Simulation summary

Crystal  Space group  Case  Theory  Theoretical band gap [eV]  observed
trigonal Cd5MnO11H7F2  P3m1, trigonal  -  HSE  2.87  -
rhombohedral V2Fe4SrO12  R-3, rhombohedral  -  r2SCAN+U  1.93  -
Na4Ni5O10  P-1  -  HSE  2.11  -
MgFeTe2  P-3m1  -  r²SCAN  0.68  -
orthorhombic Ni2FeGe3  Pnma, orthorhombic  -  GGA-PBEsol  0.00  -
monoclinic ZrO(CO3) (zirconium oxycarbonate)  C2/m, monoclinic  -  r2SCAN+rVV10  4.04  -
monoclinic RbN  P21/m, monoclinic  -  r²SCAN  0.00  -
hexagonal RbAgNO3F  P-6m2, hexagonal  -  HSE  3.08  -
rhombohedral AgInSe2 (AISe)  R-3m, rhombohedral  -  HSE  0.09  AgInSe2 (I-42d): band gap = 1.23 eV (approximate)
monoclinic Tl3In2O10H5  Pm, monoclinic  -  HSE  1.75  -
defect chalcopyrite zinc selenogallate  I-4, tetragonal  -  HSE  2.57  band gap = 2.2 eV (defect chalcopyrite, 298 K, approximate)
orthorhombic silver aluminium oxide  -  -  HSE  2.39  band gap = 2.95 eV (powder)
AgSbS2  R-3m  -  r²SCAN  0.29  AgSbS2 (miargyrite, monoclinic, Cc): band gap = 1.72 eV (powder, diffuse reflectance spectroscopy)
orthorhombic GaLaTeO6  Pna21, orthorhombic  -  r²SCAN  3.05  -
Ga2RuO5  P-1  -  r²SCAN  0.48  -
triclinic Au3HSe2O8  P-1, triclinic  -  HSE  1.89  -
triclinic P4S10 (phosphorus(V) sulfide)  P-1, triclinic  -  TASK  3.17  -
tetragonal NiBe5O4  P-4m2, tetragonal  -  r²SCAN  0.00  -
orthorhombic InCoO3  Cmcm, orthorhombic  -  HSE  2.32  -
monoclinic NiCu3O6  C2/m, monoclinic  -  HSE  1.39  -
monoclinic CaSnC2O6  P21/c, monoclinic  -  r2SCAN+rVV10  3.64  -
rhombohedral WSnSr2O6  R-3, rhombohedral  -  r²SCAN  0.00  -
triclinic WMg2Se5  P1, triclinic  -  r2SCAN+rVV10  1.02  -
hexagonal Sn4GaSb  P63mc, hexagonal  -  r2SCAN+rVV10  0.00  -
monoclinic TiAl6Li3Cs5F30  Cm, monoclinic  start: r²SCAN  GW (G0W0 from r2SCAN)  10.04  -
CdGaAsO  R3  -  r2SCAN+rVV10  0.56  -
SrTiO2(TeO3)  P-1  -  r²SCAN  3.17  -
trigonal AgMn5Ge4  P31m, trigonal  -  r²SCAN  0.00  -
monoclinic Sn2Ge  C2/m, monoclinic  -  r²SCAN  0.00  -
TcNiSi2  P4/nmm  -  r²SCAN  0.00  -
rhombohedral Ni2Mg5NaO8  R-3m, rhombohedral  -  r2SCAN+U  0.00  -
cubic ordered AuCd0.5Zn0.5  Fm-3m, cubic  -  HSE  0.00  -